Compound; Symmetry; measured; Method; Result
SnGaSr; P6₃/mmc; -; r²SCAN; computed E_g 0.00 eV
Nb₂TiO₃; P4/mmm; -; r2SCAN+U; bulk modulus B 249 GPa
Fe3Cr3W8N16; R-3m; -; HSE06; computed E_g 0.00 eV
InPb₂TlSe₄; Cmmm; -; r²SCAN; atomic volume 28.5 Å³/atom
PdSeS; Pca21; PdSeS (alloy, Pbca): band gap 0.65 eV; HSE06; computed E_g 0.80 eV
ilmenite LN; -; volume 11.26 Å³/atom (diffraction); HSE06; atomic volume 11.2 Å³/atom
Mo₃Sc₂GeB₂; I4cm; -; r²SCAN; ΔH_f -0.52 eV atom⁻¹
AlBS₃; Cmc2₁; -; r²SCAN; atomic volume 20.4 Å³/atom